Task: estimate the r2SCAN result for a neutral O interstitial in Cd6SeTe5 in P1 (24-atom cell, from the pure elements).
Answer: formation energy -0.1 eV

Q: What does r2SCAN give for Y3La3P2S4 in Cm?
A: The atomic volume is 24 Å3/atom.

Task: estimate the LDA result for a neutral vacancy on the Si sublattice (V_Si) (next to 1 Fe, 6 Mn and 6 Si) in FeMn3Si4 in R3 (32-atom cell, from the pure elements) (remark: doubtful: it includes the strain energy of another functional's geometry).
Answer: formation energy 4.0 eV

Q: What does HSE06 give for CuAu5 in P-62m?
A: The electronic density of states near the Fermi level (within about 0.4 eV) is 0.272 states/eV per atom.

Task: estimate the PBEsol+DMFT result for an AlCo2Ti(100) slab in Imm2 (4.6 Å film).
Answer: highest long-lived on-site d-electron moment in the paramagnetic (PM) phase 0.771 μ_B, maximum equal-time d-shell moment 1.652 μ_B and mass enhancement m*/m 2.180

Q: What does r2SCAN+SOC give for a neutral Bi-on-Sb antisite defect (Bi_Sb) in BiZr6Sb in Pm-3 (32-atom cell, from the pure elements) (remark: doubtful: it includes the strain energy of another functional's geometry)?
A: The formation energy is 0.9 eV.

Q: What does LDA give for a film with its surfaces parallel to the (010) planes of Cs2Se (about 10 Å thick, with Tl for the outermost Cs)?
A: The electron affinity (EA) is 2.7 eV.

Q: What does PET-OMat-S+D3(BJ) (machine-learned potential) give for a neutral Ge-on-Hf antisite defect (Ge_Hf) (site 2 of 2) in TiHf2GeO8 in P2 (36-atom cell, from the pure elements)?
A: The formation energy is 6.1 eV.

Task: estimate the PET-OMat-S (machine-learned potential) result for a Sn2Pt(010) slab in P21/c (13.1 Å film).
Answer: surface energy γ 0.6 J/m^2

Task: estimate the r2SCAN result for a ZnHg3Se4(100) slab in I-42m (6.0 Å film).
Answer: ionization energy 6.1 eV

Q: What does SevenNet-l3i5 (machine-learned potential) give for Sc8AlIn3Se4 in R-3m?
A: The elastic stiffness constant C44 is 54.73 GPa, the largest normal-mode wavenumber at the simulation cell's Brillouin-zone center is 268.8 cm⁻¹, the Poisson's ratio (Voigt–Reuss–Hill average) is 0.332, the longitudinal sound velocity vl (polycrystalline) is 4.923 km s⁻¹, the polycrystalline shear wave velocity is 2.469 km s⁻¹ and the Debye temperature from elastic constants is 294.7 K.

Q: What does BLYP give for a neutral Nb vacancy (site 2 of 3) in Ti4Nb3 in P21/m (28-atom cell, Nb-rich) (remark: doubtful: it includes the strain energy of another functional's geometry)?
A: The formation energy is 1.3 eV.

Q: What does HSE06 give for Sr2SbBr in R-3m?
A: The computed largest Eg near the Fermi energy is 1.620 eV and the computed energy gap between occupied and unoccupied states is 1.620 eV.

Task: estimate the PBEsol result for an Al3Ti2(110) slab in P4/m (8.9 Å film).
Answer: electronic density of states near the Fermi level (within about 0.2 eV) 1.004 states/eV per atom

Task: estimate the PBEsol result for the (110) surface of Y2CuGa in Fm-3m (9.9 Å film) (remark: doubtful).
Answer: electronic density of states near the Fermi level (within about 0.2 eV) 0.854 states/eV per atom

Q: What does HSE06 give for a Ga2ZnPdSc4(11-20) slab in R-3m (9.3 Å film)?
A: The computed band gap Eg is 0.0 eV.

Q: What does optB86b-vdW give for Te substituting for Se (next to 1 Mo and 2 Ti) in TiMo2NbSe8 in Pmm2 (1 in 16)?
A: The electronic density of states near the Fermi level (within about 0.4 eV) is 0.638 states/eV per atom.

Task: estimate the PBEsol+U result for Cu6SeS3Cl4 in R3 (remark: doubtful: it includes the strain energy of another functional's geometry).
Answer: enthalpy of mixing ΔH_mix from the I213 end members Cu3Se2Cl2 and Cu3S2Cl2 -0.896 meV atom⁻¹

Task: estimate the PBEsol result for Ni2Sr2As2N in C2/m (remark: without LO-TO splitting).
Answer: highest optical phonon frequency at Γ 765 cm⁻¹

Task: estimate the vdW-DF-C09 result for Ag incorporated on the Mg sublattice (Ag_Mg) in AuSc2Mg in P4/mmm (25% Ag).
Answer: electronic density of states near the Fermi level (within about 0.4 eV) 0.773 states/eV per atom

Q: What does EAM (force field) give for a CoFe6(110) slab in I4/mmm (5.9 Å film)?
A: The surface energy γ is 1.5 J/m^2.

Task: estimate the HSE06 result for an InZn3Ca2(010) slab in Cm (6.8 Å film) (remark: doubtful: it includes the strain energy of another functional's geometry).
Answer: surface energy γ 0.9 J/m^2

Task: estimate the r2SCAN+D3(BJ) result for GaInS2 in P63mc.
Answer: a 3.712 Å and c-axis length 15.97 Å

Task: estimate the PBEsol result for the (11-20) surface of RbLiRhF6 in P312 (10.5 Å film).
Answer: vacuum work function 6.7 eV

Q: What does Stillinger-Weber (force field) give for Zn2Cd3SeTe4 in I-4m2?
A: The Hill shear modulus is 22.55 GPa, the E_Hill is 58.92 GPa, the elastic stiffness constant C11 is 81.45 GPa, the elastic stiffness constant C12 is 30.44 GPa, the elastic stiffness constant C13 is 39.60 GPa and the elastic stiffness constant C33 is 74.12 GPa.

Q: What does r2SCAN+D3(BJ) give for a 2D slab of Pt2VS4Te2 in C2/m (1 layer)?
A: The formation energy from the elements is -0.4 eV atom⁻¹.

Q: What does HSE06 give for ScTi3Co2Ni6 in Cm (remark: doubtful: a missing or small moment may come from starting with too little spin, or none)?
A: The electronic density of states near the Fermi level (within about 0.4 eV) is 0.618 states/eV per atom.

Task: estimate the HSE06 result for a neutral vacancy on the Ag sublattice (V_Ag) (site 1 of 2) in AgH2SO5 in P-1 (36-atom cell).
Answer: computed energy gap between occupied and unoccupied states 1.288 eV, net spin magnetic moment per cell 1 μ_B and maximum spin magnetic moment on a single atom 0.566 μ_B

Task: estimate the r2SCAN result for a neutral vacancy on the C sublattice (V_C) in Ga3SiCN3 in Pm (32-atom cell, from the pure elements).
Answer: formation energy 4.8 eV

Task: estimate the PBEsol result for the (11-20) surface of In2Al3P5 in R3m (4.0 Å film).
Answer: electron affinity (EA) 3.8 eV

Experiment gives Co2B (I4/mcm) an ordered moment of 0.8 μB (tetragonal CuAl2-type, for Co).
Q: What does PBEsol give for Co2B in I4/mcm?
A: The electronic density of states near the Fermi level (within about 0.4 eV) is 1.058 states/eV per atom, the spin polarisation in the vicinity of the Fermi level is -47.57 % and the maximum spin magnetic moment on a single atom is 0.961 μ_B.

Q: What does WC give for a neutral Sc-on-Zr antisite defect (Sc_Zr) (next to 5 Mg, 1 Sc and 6 Zr) in Zr2ScMg3 in C2/m (36-atom cell, from the pure elements) (remark: doubtful: it includes the strain energy of another functional's geometry)?
A: The formation energy is -0.1 eV.